DFT results

DFT (r2SCAN) predicts that AgRuY2 (#123) has a volume of 21.8 Å³/atom. DFT (r2SCAN) predicts that CdF8Pb3 (#221) has a volume of 16.1 Å³/atom. In the lab, C4HgMnN4Se4 (I-4) shows a volume of 21.46 Å³/atom (295 K, diffraction). DFT (r2SCAN) predicts that C4HgMnN4Se4 (#82) has a volume of 22.6 Å³/atom. DFT (r2SCAN) predicts that Ca2IrO6Pt (#12) has a volume of 11.4 Å³/atom. DFT (r2SCAN) gives Eu2OsH6 (Fm-3m) a volume of 11.7 Å³/atom. In experiments on Mg2PtSi (P63/mmc), the volume is 16.73 Å³/atom (diffraction). DFT (r2SCAN) predicts that Mg2PtSi (#194) has a volume of 16.9 Å³/atom. DFT (r2SCAN) predicts that La2AuSi (Amm2) has a volume of 27.3 Å³/atom. DFT (r2SCAN) gives Cu10HfSr (#47) a volume of 14.5 Å³/atom. DFT (r2SCAN) predicts that Au2Ca6Mg (#71) has a volume of 31.8 Å³/atom. DFT (r2SCAN) predicts that Nb3WMo (C2/m) has a volume of 17.0 Å³/atom. DFT (r2SCAN) predicts that Ti3Ru4Ge (Pmmm) has a volume of 14.1 Å³/atom. DFT (r2SCAN) predicts that InMg2O6Pa (#146) has a volume of 12.2 Å³/atom. r2SCAN+rVV10 gives CsKSn2O3 (R-3m) a volume of 23.6 Å³/atom. Measurements on Ca3SiO5 (R3m) find a volume of 13.10 Å³/atom (diffraction). DFT (r2SCAN) predicts that rhombohedral alite (C3S) has a volume of 13.8 Å³/atom. DFT (r2SCAN) predicts that GaV7 (#139) has a volume of 13.7 Å³/atom. r2SCAN+U gives LaNa2O6Pu (#14) a volume of 14.4 Å³/atom. DFT (r2SCAN) gives PPtRh (#54) a volume of 14.7 Å³/atom. r2SCAN+U gives Cs2Cu3HfF12 (R-3m) a volume of 16.8 Å³/atom. DFT (r2SCAN) predicts that Zr2Pd3Al (P63/mmc) has a volume of 17.1 Å³/atom. DFT (r2SCAN) gives La6Fe2Au (Immm) a volume of 29.2 Å³/atom. DFT (r2SCAN) gives Ca3Ni4Si4 (#217) a volume of 16.6 Å³/atom. DFT (r2SCAN) gives Al2LiO6Sb (#146) a volume of 9.5 Å³/atom. DFT (r2SCAN) gives Pd6Ti5Zn (#71) a volume of 15.2 Å³/atom. DFT (r2SCAN) gives Ti2Ni3Al (Cmmm) a volume of 12.9 Å³/atom.